We ran DFT (LDA) on trigonal Se [No. 152] (+1% (0001) biaxial strain) (remark: doubtful: it relaxed to a cell whose proportions differ from the given one's by over 8%) and found that its volume is 23.3 Å³/atom. In the lab, unstrained Se (P3221) shows a volume of 27.10 Å³/atom (diffraction). We ran PET-OMat-S (machine-learned potential) on CoCs₂Se₂ [No. 72] (-1.6% (100) biaxial strain) (remark: not the ground state) and found that its volume is 35.3 Å³/atom. We ran DFT-PBEsol on In₄AuAg₃N₄I₄ [No. 5] (uniaxial [010] strain of +1.2%) and found that its volume is 24.0 Å³/atom. When antiperovskite InSc₃N [No. 221] (-4.5% (001) biaxial strain) is calculated with DFT-PBE, the volume is 16.7 Å³/atom. When unstrained InSc3N (Pm-3m) is measured, the volume is 17.60 Å³/atom (diffraction).